First-principles data

In experiments on unstrained SiO2 (P3221), the volume is 12.58 Å³/atom (298 K, diffraction). PET-MAD-S 1.6+D3(BJ) (machine-learned potential) gives β-cristobalite silicon(IV) oxide in I-42d ((100) in-plane biaxial strain of +3%) a cell volume per atom of 15.6 Å³ per atom.

DFT (LDA) predicts that CuPd2Mg in Fm-3m has an average DOS within approximately ±0.2 eV of the Fermi level of 0.176 states/eV per atom and a mean magnitude of the group velocity on the Fermi surface of 9.575 10⁵ m/s.

PBEsol+D3(BJ) predicts that Zn3BeTe4 in P-43m (remark: without LO-TO splitting) has a highest-frequency Γ mode without LO–TO splitting of 453 cm^-1.

optPBE-vdW gives antiperovskite SnSr3O in Pm-3m (+1.6% axial strain in the [001] direction) a cell volume per atom of 27.9 Å³ per atom.